When MnNa2O2 (C2/c) is calculated with r2SCAN, the E_f is -1.63 eV atom⁻¹. Measurements on Bi2SeTe2 (R-3m) find a formation enthalpy of -101.6 kJ/mol (powder, 298 K, EMF of concentration cells). When tetradymite-type Bi2SeTe2 is calculated with optB88-vdW, the E_f is -0.30 eV atom⁻¹.